Computed values

monoclinic WO3 (space group P21/c), +2% uniaxial strain along [010]
functional: DFT-PBEsol
remark: doubtful: the cells may differ in a second way, such as a distortion that only some of them made, so their differences needn't come from the stated change; without LO-TO splitting
highest-frequency Γ mode without LO–TO splitting: 1062 cm⁻¹

Ga3AuPd2Mg3 (space group No. 189)
functional: DFT-PBEsol
incompressibility: 94 GPa

PbSnO3 (space group Cmcm)
functional: HISS
calculated direct band gap: 4.183 eV
lab value: PbSnO3 (Fd-3m): band gap 2.8 eV (powder, UV-vis diffuse reflectance)

layered antiperovskite Li7O2Br3
functional: PET-OMat-S (machine-learned potential)
lowest zone-center optical phonon frequency (negative if imaginary): 69.32 cm⁻¹
average κL at 300 K: 1.742 W/(m·K)
κph(300 K) perpendicular to the c axis: 2.079 W/(m·K)
κL along the c axis at 300 K: 1.067 W/(m·K)
directionally averaged lattice thermal conductivity at 300 K without isotope scattering: 1.757 W/(m·K)

InZnLaCa (space group No. 216)
functional: MS-PBEl
calculated bandgap energy: 0.00 eV

FeFrF6 (space group No. 148)
functional: DFT-HSE06
enthalpy of formation: -2.17 eV/atom

Pb4SrS5 (space group No. 71)
functional: MACE-MPA-0 (machine-learned potential)
enthalpy of formation: -0.86 eV/atom

InSb (indium antimonide) (space group No. 63), +3.6% (010) biaxial strain, out-of-plane dimension fixed
functional: AM05
density of electronic states g(E) within roughly 0.4 eV on either side of the Fermi level: 0.460 states/eV per atom

Be2MgSe2S (space group No. 9)
functional: DFT-r2SCAN
εs: 7.5

Al2CuAgSe4 (space group No. 121)
functional: DFT-HSE06
electron effective mass: 0.17 m₀

SnCaTe2 (space group No. 166)
functional: PET-MAD-S 1.6 (machine-learned potential)
enthalpy of formation: -1.05 eV/atom

AlBN2 (space group No. 115), +0.75% shear, axes [100] and [001]
functional: DFT-r2SCAN
energy relative to the unstrained structure: 0.322 meV/atom
τ: 1.704 GPa